Simulation summary

rSCAN gives an isolated sheet of SnNbSe<sub>4</sub> a WF of 5.57 eV.
PBE gives CuFeOS (P3m1) (on the lattice of CuFeOSe) a magnetization M of 1.09 μB per atom.
PBEsol gives ZrTi2Ni2Si3 (Pm) a DOS within ~0.2 eV of E<sub>F</sub> of 0.990 states/eV per atom.
PBE predicts that Pb2MgIrO6 (Fm-3m) has a cell volume per atom of 12.8 Å3/atom.
HSE06@PBE gives hexagonal perovskite MgCsCl<sub>3</sub> (-1.2% biaxial strain in the (0001) plane) a calculated bandgap energy of 6.52 eV. Experiment gives unstrained MgCsCl3 (P63/mmc) a band gap of 8.5 eV.
GW (G₀W₀@PBE) predicts that rock-salt LiI (at 3 GPa) has a calculated E<sub>g</sub> (direct) of 6.409 eV. Experiment gives LiI (Fm-3m) at ambient pressure a band gap of 5.9 eV.
rigid-ion Morse (force field) gives TiZrBa<sub>2</sub>O<sub>6</sub> (P4/mmm) (+2% biaxial strain in the (110) plane, other dimensions held) a strain energy E<sub>s</sub> of 13.35 meV/atom and an average in-plane normal stress (+ tensile, − compressive) of 7.340 GPa.
PBE0@PBE predicts that ZnMgO<sub>2</sub> (R-3m) (+4.5% uniaxial strain along [0001]) has a calculated E<sub>g</sub> (direct) of 4.837 eV. In experiments on ZnMgO2 (alloy, P63mc), the band gap is 4.5 eV (film).
r2SCAN+D3(BJ) predicts that 2H-GaCuO<sub>2</sub> (P6<sub>3</sub>/mmc) (+1% biaxial strain in the (0001) plane) has an effective mass of electrons of 0.49 m₀.
PET-OMat-S (machine-learned potential) predicts that Ni<sub>5</sub>Ir<sub>3</sub>Ge<sub>2</sub>Si<sub>6</sub> (Pm) (+1% biaxial strain in the (001) plane) has a strain energy E<sub>s</sub> of 2.029 meV/atom and an average in-plane normal stress (+ tensile, − compressive) of 2.358 GPa.
PBE predicts that an isolated sheet of MoW<sub>2</sub>S<sub>3</sub>Se<sub>3</sub> (remark: doubtful) has a CBM depth below vacuum of 3.97 eV.
LDA+U predicts that SnTiPb<sub>2</sub>O<sub>6</sub> (P4/mmm) has a calculated E<sub>g</sub> (direct) of 1.874 eV.
PBEsol predicts that Ge3SiO8 (R-3) (-2.4% biaxial strain in the (0001) plane) has a softest optical mode frequency at q = 0 (negative if unstable) of 171.4 1/cm, an average electronic part of the relative permittivity of 4.906, a polarization-averaged long-wavelength refractive index of 2.215 and an optical birefringence (extraordinary minus ordinary) of 0.077.
r2SCAN predicts that SnPbSTe (R3m) has a calculated E<sub>g</sub> (direct) of 0.469 eV.
PET-OMat-S (machine-learned potential) predicts that an isolated sheet of MoSTe (-2% biaxial strain in its plane) has a softest optical mode frequency at q = 0 (negative if unstable) of 157.4 1/cm.
MACE-MPA-0 (machine-learned potential) gives NiMn<sub>2</sub> (P4/nmm) a K<sub>0</sub> of 141 GPa.